DFT results

formula  symmetry  case  functional  remark  result  experimental value
hafnium oxide (HfO2)  Pbcn, #60  temperature: 300, grain: 20  Boltzmann equation in PET-MAD, on a structure that the potential relaxed and DFT didn't  -  Tr(κL)/3 at 300 K (BTE, ML interatomic potential) 10.62 W m-1 K-1; largest eigenvalue of the κl tensor at 300 K (MLIP + BTE) 11.06 W m-1 K-1; lattice contribution to the thermal conductivity at 300 K, minimized over direction (Boltzmann equation, ML interatomic potential) 10.02 W m-1 K-1; max/min LTC anisotropy at 300 K (MLIP-BTE) 1.10; MLIP-BTE average κ_lat at 300 K with no isotope scattering 10.67 W m-1 K-1; mean ratio of phonon linewidth to phonon frequency at 300 K from the Boltzmann equation with MLIP force constants 1.40 %  HfO2 (phase not stated): thermal conductivity 1.67 W/(m K) (311 K)
KBaYWO6  F-43m, #216  temperature: 300  Boltzmann equation in PET-MAD, on a structure that the potential relaxed and DFT didn't  -  Tr(κL)/3 at 300 K (BTE, ML interatomic potential) 3.72 W m-1 K-1; largest eigenvalue of the κl tensor at 300 K (MLIP + BTE) 3.72 W m-1 K-1; lattice contribution to the thermal conductivity at 300 K, minimized over direction (Boltzmann equation, ML interatomic potential) 3.72 W m-1 K-1; max/min LTC anisotropy at 300 K (MLIP-BTE) 1.00; MLIP-BTE average κ_lat at 300 K with no isotope scattering 3.73 W m-1 K-1; mean ratio of phonon linewidth to phonon frequency at 300 K from the Boltzmann equation with MLIP force constants 2.81 %  -
CuBe2AlSe4  I-4, #82  temperature: 300  Boltzmann equation in PET-MAD, on a structure that the potential relaxed and DFT didn't  -  Tr(κL)/3 at 300 K (BTE, ML interatomic potential) 12.53 W m-1 K-1; largest eigenvalue of the κl tensor at 300 K (MLIP + BTE) 12.98 W m-1 K-1; lattice contribution to the thermal conductivity at 300 K, minimized over direction (Boltzmann equation, ML interatomic potential) 11.61 W m-1 K-1; max/min LTC anisotropy at 300 K (MLIP-BTE) 1.12; MLIP-BTE average κ_lat at 300 K with no isotope scattering 12.90 W m-1 K-1; mean ratio of phonon linewidth to phonon frequency at 300 K from the Boltzmann equation with MLIP force constants 0.90 %  -
vanadyl phosphate (VO(PO4))  P4/n, #85  temperature: 300  Boltzmann equation in PET-MAD, on a structure that the potential relaxed and DFT didn't  -  Tr(κL)/3 at 300 K (BTE, ML interatomic potential) 8.04 W m-1 K-1; largest eigenvalue of the κl tensor at 300 K (MLIP + BTE) 10.80 W m-1 K-1; lattice contribution to the thermal conductivity at 300 K, minimized over direction (Boltzmann equation, ML interatomic potential) 2.52 W m-1 K-1; max/min LTC anisotropy at 300 K (MLIP-BTE) 4.28; MLIP-BTE average κ_lat at 300 K with no isotope scattering 8.05 W m-1 K-1; mean ratio of phonon linewidth to phonon frequency at 300 K from the Boltzmann equation with MLIP force constants 1.74 %  -
YNiSb  P63mc  temperature: 300  Boltzmann equation in PET-MAD, on a structure that the potential relaxed and DFT didn't  -  Tr(κL)/3 at 300 K (BTE, ML interatomic potential) 3.43 W m-1 K-1; largest eigenvalue of the κl tensor at 300 K (MLIP + BTE) 3.57 W m-1 K-1; lattice contribution to the thermal conductivity at 300 K, minimized over direction (Boltzmann equation, ML interatomic potential) 3.16 W m-1 K-1; max/min LTC anisotropy at 300 K (MLIP-BTE) 1.13; MLIP-BTE average κ_lat at 300 K with no isotope scattering 3.50 W m-1 K-1; mean ratio of phonon linewidth to phonon frequency at 300 K from the Boltzmann equation with MLIP force constants 1.02 %  YNiSb (F-43m): thermal conductivity 2.3 W/(m K) (300 K, lattice part)
Lu2HfGe2B2O12  R-3, #148  temperature: 300  Boltzmann equation in PET-MAD, on a structure that the potential relaxed and DFT didn't  -  Tr(κL)/3 at 300 K (BTE, ML interatomic potential) 7.14 W m-1 K-1; largest eigenvalue of the κl tensor at 300 K (MLIP + BTE) 8.38 W m-1 K-1; lattice contribution to the thermal conductivity at 300 K, minimized over direction (Boltzmann equation, ML interatomic potential) 4.67 W m-1 K-1; max/min LTC anisotropy at 300 K (MLIP-BTE) 1.80; MLIP-BTE average κ_lat at 300 K with no isotope scattering 7.22 W m-1 K-1; mean ratio of phonon linewidth to phonon frequency at 300 K from the Boltzmann equation with MLIP force constants 1.25 %  -
Mg3ZnO4  I4/mmm, #139  temperature: 300  Boltzmann equation in PET-MAD, on a structure that the potential relaxed and DFT didn't  -  Tr(κL)/3 at 300 K (BTE, ML interatomic potential) 19.35 W m-1 K-1; largest eigenvalue of the κl tensor at 300 K (MLIP + BTE) 20.09 W m-1 K-1; lattice contribution to the thermal conductivity at 300 K, minimized over direction (Boltzmann equation, ML interatomic potential) 17.88 W m-1 K-1; max/min LTC anisotropy at 300 K (MLIP-BTE) 1.12; MLIP-BTE average κ_lat at 300 K with no isotope scattering 19.95 W m-1 K-1; mean ratio of phonon linewidth to phonon frequency at 300 K from the Boltzmann equation with MLIP force constants 1.67 %  -
FeSn2SbO8  Cmmm, #65  temperature: 300  Boltzmann equation in PET-OMat, on a structure that the potential relaxed and DFT didn't  -  Tr(κL)/3 at 300 K (BTE, ML interatomic potential) 23.01 W m-1 K-1; largest eigenvalue of the κl tensor at 300 K (MLIP + BTE) 29.00 W m-1 K-1; lattice contribution to the thermal conductivity at 300 K, minimized over direction (Boltzmann equation, ML interatomic potential) 19.69 W m-1 K-1; max/min LTC anisotropy at 300 K (MLIP-BTE) 1.47; MLIP-BTE average κ_lat at 300 K with no isotope scattering 23.61 W m-1 K-1; mean ratio of phonon linewidth to phonon frequency at 300 K from the Boltzmann equation with MLIP force constants 1.01 %  -
PbVO3  P4mm, #99  temperature: 300  Boltzmann equation in PET-OMat, on a structure that the potential relaxed and DFT didn't  -  Tr(κL)/3 at 300 K (BTE, ML interatomic potential) 5.99 W m-1 K-1; largest eigenvalue of the κl tensor at 300 K (MLIP + BTE) 7.07 W m-1 K-1; lattice contribution to the thermal conductivity at 300 K, minimized over direction (Boltzmann equation, ML interatomic potential) 3.83 W m-1 K-1; max/min LTC anisotropy at 300 K (MLIP-BTE) 1.84; MLIP-BTE average κ_lat at 300 K with no isotope scattering 6.00 W m-1 K-1; mean ratio of phonon linewidth to phonon frequency at 300 K from the Boltzmann equation with MLIP force constants 2.71 %  -
LaPaO4  R-3m, #166  temperature: 300  Boltzmann equation in PET-MAD, on a structure that the potential relaxed and DFT didn't  -  Tr(κL)/3 at 300 K (BTE, ML interatomic potential) 5.08 W m-1 K-1; largest eigenvalue of the κl tensor at 300 K (MLIP + BTE) 6.41 W m-1 K-1; lattice contribution to the thermal conductivity at 300 K, minimized over direction (Boltzmann equation, ML interatomic potential) 4.41 W m-1 K-1; max/min LTC anisotropy at 300 K (MLIP-BTE) 1.45; MLIP-BTE average κ_lat at 300 K with no isotope scattering 5.08 W m-1 K-1; mean ratio of phonon linewidth to phonon frequency at 300 K from the Boltzmann equation with MLIP force constants 3.73 %  -
zinc-blende cadmium telluride  F-43m, #216  temperature: 300  Boltzmann equation in PET-MAD, on a structure that the potential relaxed and DFT didn't  -  Tr(κL)/3 at 300 K (BTE, ML interatomic potential) 5.55 W m-1 K-1; largest eigenvalue of the κl tensor at 300 K (MLIP + BTE) 5.55 W m-1 K-1; lattice contribution to the thermal conductivity at 300 K, minimized over direction (Boltzmann equation, ML interatomic potential) 5.55 W m-1 K-1; max/min LTC anisotropy at 300 K (MLIP-BTE) 1.00; MLIP-BTE average κ_lat at 300 K with no isotope scattering 5.66 W m-1 K-1; mean ratio of phonon linewidth to phonon frequency at 300 K from the Boltzmann equation with MLIP force constants 3.17 %  thermal conductivity 0.06 W/(cm K) (zincblende)
titanium dioxide (TiO2)  C2/m, #12  temperature: 300  Boltzmann equation in PET-MAD, on a structure that the potential relaxed and DFT didn't  -  Tr(κL)/3 at 300 K (BTE, ML interatomic potential) 7.53 W m-1 K-1; largest eigenvalue of the κl tensor at 300 K (MLIP + BTE) 9.84 W m-1 K-1; lattice contribution to the thermal conductivity at 300 K, minimized over direction (Boltzmann equation, ML interatomic potential) 6.09 W m-1 K-1; max/min LTC anisotropy at 300 K (MLIP-BTE) 1.62; MLIP-BTE average κ_lat at 300 K with no isotope scattering 7.55 W m-1 K-1; mean ratio of phonon linewidth to phonon frequency at 300 K from the Boltzmann equation with MLIP force constants 3.13 %  TiO2 (phase not stated): thermal conductivity 8.4 W/(m K) (298 K)
KBi3Al2Ge2Te4O24  P-3, #147  temperature: 300  Boltzmann equation in PET-MAD, on a structure that the potential relaxed and DFT didn't  -  Tr(κL)/3 at 300 K (BTE, ML interatomic potential) 3.10 W m-1 K-1; largest eigenvalue of the κl tensor at 300 K (MLIP + BTE) 4.26 W m-1 K-1; lattice contribution to the thermal conductivity at 300 K, minimized over direction (Boltzmann equation, ML interatomic potential) 0.78 W m-1 K-1; max/min LTC anisotropy at 300 K (MLIP-BTE) 5.47; MLIP-BTE average κ_lat at 300 K with no isotope scattering 3.15 W m-1 K-1; mean ratio of phonon linewidth to phonon frequency at 300 K from the Boltzmann equation with MLIP force constants 1.38 %  -
Li2CuSb  F-43m  temperature: 300  Boltzmann equation in PET-MAD, on a structure that the potential relaxed and DFT didn't  -  Tr(κL)/3 at 300 K (BTE, ML interatomic potential) 4.55 W m-1 K-1; largest eigenvalue of the κl tensor at 300 K (MLIP + BTE) 4.55 W m-1 K-1; lattice contribution to the thermal conductivity at 300 K, minimized over direction (Boltzmann equation, ML interatomic potential) 4.55 W m-1 K-1; max/min LTC anisotropy at 300 K (MLIP-BTE) 1.00; MLIP-BTE average κ_lat at 300 K with no isotope scattering 4.62 W m-1 K-1; mean ratio of phonon linewidth to phonon frequency at 300 K from the Boltzmann equation with MLIP force constants 2.99 %  -
GaSi2PO2N4  P1, #1  temperature: 300  Boltzmann equation in PET-MAD, on a structure that the potential relaxed and DFT didn't  -  Tr(κL)/3 at 300 K (BTE, ML interatomic potential) 31.97 W m-1 K-1; largest eigenvalue of the κl tensor at 300 K (MLIP + BTE) 36.05 W m-1 K-1; lattice contribution to the thermal conductivity at 300 K, minimized over direction (Boltzmann equation, ML interatomic potential) 26.34 W m-1 K-1; max/min LTC anisotropy at 300 K (MLIP-BTE) 1.37; MLIP-BTE average κ_lat at 300 K with no isotope scattering 32.35 W m-1 K-1; mean ratio of phonon linewidth to phonon frequency at 300 K from the Boltzmann equation with MLIP force constants 0.63 %  -
TlCuCd2Sb2Se6  I-42m, #121  temperature: 300  Boltzmann equation in PET-MAD, on a structure that the potential relaxed and DFT didn't  -  Tr(κL)/3 at 300 K (BTE, ML interatomic potential) 0.34 W m-1 K-1; largest eigenvalue of the κl tensor at 300 K (MLIP + BTE) 0.36 W m-1 K-1; lattice contribution to the thermal conductivity at 300 K, minimized over direction (Boltzmann equation, ML interatomic potential) 0.33 W m-1 K-1; max/min LTC anisotropy at 300 K (MLIP-BTE) 1.10; MLIP-BTE average κ_lat at 300 K with no isotope scattering 0.34 W m-1 K-1; mean ratio of phonon linewidth to phonon frequency at 300 K from the Boltzmann equation with MLIP force constants 4.27 %  -
Zn3WN4  Pmn21, #31  temperature: 300  Boltzmann equation in PET-MAD, on a structure that the potential relaxed and DFT didn't  -  Tr(κL)/3 at 300 K (BTE, ML interatomic potential) 44.47 W m-1 K-1; largest eigenvalue of the κl tensor at 300 K (MLIP + BTE) 46.66 W m-1 K-1; lattice contribution to the thermal conductivity at 300 K, minimized over direction (Boltzmann equation, ML interatomic potential) 41.27 W m-1 K-1; max/min LTC anisotropy at 300 K (MLIP-BTE) 1.13; MLIP-BTE average κ_lat at 300 K with no isotope scattering 51.36 W m-1 K-1; mean ratio of phonon linewidth to phonon frequency at 300 K from the Boltzmann equation with MLIP force constants 0.59 %  -
FeAl2P3O12  R-3c, #167  temperature: 300  Boltzmann equation in PET-OMat, on a structure that the potential relaxed and DFT didn't  -  Tr(κL)/3 at 300 K (BTE, ML interatomic potential) 6.17 W m-1 K-1; largest eigenvalue of the κl tensor at 300 K (MLIP + BTE) 6.33 W m-1 K-1; lattice contribution to the thermal conductivity at 300 K, minimized over direction (Boltzmann equation, ML interatomic potential) 5.85 W m-1 K-1; max/min LTC anisotropy at 300 K (MLIP-BTE) 1.08; MLIP-BTE average κ_lat at 300 K with no isotope scattering 6.18 W m-1 K-1; mean ratio of phonon linewidth to phonon frequency at 300 K from the Boltzmann equation with MLIP force constants 1.88 %  -
CdInPS  R3m, #160  temperature: 300  Boltzmann equation in PET-MAD, on a structure that the potential relaxed and DFT didn't  -  Tr(κL)/3 at 300 K (BTE, ML interatomic potential) 16.97 W m-1 K-1; largest eigenvalue of the κl tensor at 300 K (MLIP + BTE) 17.26 W m-1 K-1; lattice contribution to the thermal conductivity at 300 K, minimized over direction (Boltzmann equation, ML interatomic potential) 16.39 W m-1 K-1; max/min LTC anisotropy at 300 K (MLIP-BTE) 1.05; MLIP-BTE average κ_lat at 300 K with no isotope scattering 17.49 W m-1 K-1; mean ratio of phonon linewidth to phonon frequency at 300 K from the Boltzmann equation with MLIP force constants 0.74 %  -
Sr3Pb3Cu3Sn3VS16  R3c, #161  temperature: 300  Boltzmann equation in PET-MAD, on a structure that the potential relaxed and DFT didn't  -  Tr(κL)/3 at 300 K (BTE, ML interatomic potential) 0.49 W m-1 K-1; largest eigenvalue of the κl tensor at 300 K (MLIP + BTE) 0.55 W m-1 K-1; lattice contribution to the thermal conductivity at 300 K, minimized over direction (Boltzmann equation, ML interatomic potential) 0.46 W m-1 K-1; max/min LTC anisotropy at 300 K (MLIP-BTE) 1.19; MLIP-BTE average κ_lat at 300 K with no isotope scattering 0.49 W m-1 K-1; mean ratio of phonon linewidth to phonon frequency at 300 K from the Boltzmann equation with MLIP force constants 6.15 %  -
molybdenum digermanide (MoGe2)  P6222, #180  temperature: 300  Boltzmann equation in PET-MAD, on a structure that the potential relaxed and DFT didn't  without scattering by electrons  Tr(κL)/3 at 300 K (BTE, ML interatomic potential) 6.46 W m-1 K-1; largest eigenvalue of the κl tensor at 300 K (MLIP + BTE) 9.65 W m-1 K-1; lattice contribution to the thermal conductivity at 300 K, minimized over direction (Boltzmann equation, ML interatomic potential) 4.87 W m-1 K-1; max/min LTC anisotropy at 300 K (MLIP-BTE) 1.98; MLIP-BTE average κ_lat at 300 K with no isotope scattering 6.98 W m-1 K-1; κph(300 K) along a from Boltzmann transport with a machine-learned force field 4.87 W m-1 K-1  -
zinc germanium nitride (ZnGeN2)  Pmc21, #26  temperature: 300  Boltzmann equation in PET-MAD, on a structure that the potential relaxed and DFT didn't  -  Tr(κL)/3 at 300 K (BTE, ML interatomic potential) 75.52 W m-1 K-1; largest eigenvalue of the κl tensor at 300 K (MLIP + BTE) 83.32 W m-1 K-1; lattice contribution to the thermal conductivity at 300 K, minimized over direction (Boltzmann equation, ML interatomic potential) 66.94 W m-1 K-1; max/min LTC anisotropy at 300 K (MLIP-BTE) 1.24; MLIP-BTE average κ_lat at 300 K with no isotope scattering 84.65 W m-1 K-1; mean ratio of phonon linewidth to phonon frequency at 300 K from the Boltzmann equation with MLIP force constants 0.58 %  -
MgHBr  C2/m, #12  temperature: 300  Boltzmann equation in PET-MAD, on a structure that the potential relaxed and DFT didn't  -  Tr(κL)/3 at 300 K (BTE, ML interatomic potential) 4.09 W m-1 K-1; largest eigenvalue of the κl tensor at 300 K (MLIP + BTE) 6.44 W m-1 K-1; lattice contribution to the thermal conductivity at 300 K, minimized over direction (Boltzmann equation, ML interatomic potential) 0.80 W m-1 K-1; max/min LTC anisotropy at 300 K (MLIP-BTE) 8.04; MLIP-BTE average κ_lat at 300 K with no isotope scattering 4.12 W m-1 K-1; mean ratio of phonon linewidth to phonon frequency at 300 K from the Boltzmann equation with MLIP force constants 3.90 %  -
SrO  Fm-3m  temperature: 300, grain: 20  Boltzmann equation in PET-MAD, on a structure that the potential relaxed and DFT didn't  -  Tr(κL)/3 at 300 K (BTE, ML interatomic potential) 12.93 W m-1 K-1; largest eigenvalue of the κl tensor at 300 K (MLIP + BTE) 12.93 W m-1 K-1; lattice contribution to the thermal conductivity at 300 K, minimized over direction (Boltzmann equation, ML interatomic potential) 12.93 W m-1 K-1; max/min LTC anisotropy at 300 K (MLIP-BTE) 1.00; MLIP-BTE average κ_lat at 300 K with no isotope scattering 12.97 W m-1 K-1; mean ratio of phonon linewidth to phonon frequency at 300 K from the Boltzmann equation with MLIP force constants 3.02 %  thermal conductivity 12 W/(m K) (300 K)
NaAcO2  P21/c  temperature: 300  Boltzmann equation in PET-MAD, on a structure that the potential relaxed and DFT didn't  -  Tr(κL)/3 at 300 K (BTE, ML interatomic potential) 1.14 W m-1 K-1; largest eigenvalue of the κl tensor at 300 K (MLIP + BTE) 1.34 W m-1 K-1; lattice contribution to the thermal conductivity at 300 K, minimized over direction (Boltzmann equation, ML interatomic potential) 0.91 W m-1 K-1; max/min LTC anisotropy at 300 K (MLIP-BTE) 1.47; MLIP-BTE average κ_lat at 300 K with no isotope scattering 1.14 W m-1 K-1; mean ratio of phonon linewidth to phonon frequency at 300 K from the Boltzmann equation with MLIP force constants 7.90 %  -
V2O5  P4/n  temperature: 300  Boltzmann equation in PET-MAD, on a structure that the potential relaxed and DFT didn't  -  Tr(κL)/3 at 300 K (BTE, ML interatomic potential) 3.77 W m-1 K-1; largest eigenvalue of the κl tensor at 300 K (MLIP + BTE) 4.95 W m-1 K-1; lattice contribution to the thermal conductivity at 300 K, minimized over direction (Boltzmann equation, ML interatomic potential) 1.42 W m-1 K-1; max/min LTC anisotropy at 300 K (MLIP-BTE) 3.48; MLIP-BTE average κ_lat at 300 K with no isotope scattering 3.78 W m-1 K-1; mean ratio of phonon linewidth to phonon frequency at 300 K from the Boltzmann equation with MLIP force constants 4.01 %  V2O5 (Pmmn): thermal conductivity 4.4 W/(m K) (298 K)
CuSc2PS2  R3m, #160  temperature: 300  Boltzmann equation in PET-MAD, on a structure that the potential relaxed and DFT didn't  -  Tr(κL)/3 at 300 K (BTE, ML interatomic potential) 3.85 W m-1 K-1; largest eigenvalue of the κl tensor at 300 K (MLIP + BTE) 4.11 W m-1 K-1; lattice contribution to the thermal conductivity at 300 K, minimized over direction (Boltzmann equation, ML interatomic potential) 3.34 W m-1 K-1; max/min LTC anisotropy at 300 K (MLIP-BTE) 1.23; MLIP-BTE average κ_lat at 300 K with no isotope scattering 3.87 W m-1 K-1; mean ratio of phonon linewidth to phonon frequency at 300 K from the Boltzmann equation with MLIP force constants 2.50 %  -
cadmium orthovanadate (Cd3V2O8)  P21/c, #14  temperature: 300  Boltzmann equation in PET-MAD, on a structure that the potential relaxed and DFT didn't  -  Tr(κL)/3 at 300 K (BTE, ML interatomic potential) 0.85 W m-1 K-1; largest eigenvalue of the κl tensor at 300 K (MLIP + BTE) 1.01 W m-1 K-1; lattice contribution to the thermal conductivity at 300 K, minimized over direction (Boltzmann equation, ML interatomic potential) 0.76 W m-1 K-1; max/min LTC anisotropy at 300 K (MLIP-BTE) 1.33; MLIP-BTE average κ_lat at 300 K with no isotope scattering 0.85 W m-1 K-1; mean ratio of phonon linewidth to phonon frequency at 300 K from the Boltzmann equation with MLIP force constants 7.53 %  -
Zn2AsN3  Cc, #9  temperature: 300  Boltzmann equation in PET-MAD, on a structure that the potential relaxed and DFT didn't  -  Tr(κL)/3 at 300 K (BTE, ML interatomic potential) 36.74 W m-1 K-1; largest eigenvalue of the κl tensor at 300 K (MLIP + BTE) 40.69 W m-1 K-1; lattice contribution to the thermal conductivity at 300 K, minimized over direction (Boltzmann equation, ML interatomic potential) 33.98 W m-1 K-1; max/min LTC anisotropy at 300 K (MLIP-BTE) 1.20; MLIP-BTE average κ_lat at 300 K with no isotope scattering 38.70 W m-1 K-1; mean ratio of phonon linewidth to phonon frequency at 300 K from the Boltzmann equation with MLIP force constants 0.83 %  -
YCuZnP2  P3m1, #156  temperature: 300  Boltzmann equation in PET-MAD, on a structure that the potential relaxed and DFT didn't  -  Tr(κL)/3 at 300 K (BTE, ML interatomic potential) 5.08 W m-1 K-1; largest eigenvalue of the κl tensor at 300 K (MLIP + BTE) 5.96 W m-1 K-1; lattice contribution to the thermal conductivity at 300 K, minimized over direction (Boltzmann equation, ML interatomic potential) 3.33 W m-1 K-1; max/min LTC anisotropy at 300 K (MLIP-BTE) 1.79; MLIP-BTE average κ_lat at 300 K with no isotope scattering 5.17 W m-1 K-1; mean ratio of phonon linewidth to phonon frequency at 300 K from the Boltzmann equation with MLIP force constants 1.54 %  -
La2Hf2O7  Fd-3m  temperature: 300  Boltzmann equation in PET-MAD, on a structure that the potential relaxed and DFT didn't  -  Tr(κL)/3 at 300 K (BTE, ML interatomic potential) 2.61 W m-1 K-1; largest eigenvalue of the κl tensor at 300 K (MLIP + BTE) 2.61 W m-1 K-1; lattice contribution to the thermal conductivity at 300 K, minimized over direction (Boltzmann equation, ML interatomic potential) 2.61 W m-1 K-1; max/min LTC anisotropy at 300 K (MLIP-BTE) 1.00; MLIP-BTE average κ_lat at 300 K with no isotope scattering 2.61 W m-1 K-1; mean ratio of phonon linewidth to phonon frequency at 300 K from the Boltzmann equation with MLIP force constants 4.46 %  -
ThOs4As10P2  C2/m, #12  temperature: 300  Boltzmann equation in PET-MAD, on a structure that the potential relaxed and DFT didn't  -  Tr(κL)/3 at 300 K (BTE, ML interatomic potential) 3.37 W m-1 K-1; largest eigenvalue of the κl tensor at 300 K (MLIP + BTE) 3.51 W m-1 K-1; lattice contribution to the thermal conductivity at 300 K, minimized over direction (Boltzmann equation, ML interatomic potential) 3.22 W m-1 K-1; max/min LTC anisotropy at 300 K (MLIP-BTE) 1.09; MLIP-BTE average κ_lat at 300 K with no isotope scattering 3.38 W m-1 K-1; mean ratio of phonon linewidth to phonon frequency at 300 K from the Boltzmann equation with MLIP force constants 1.23 %  -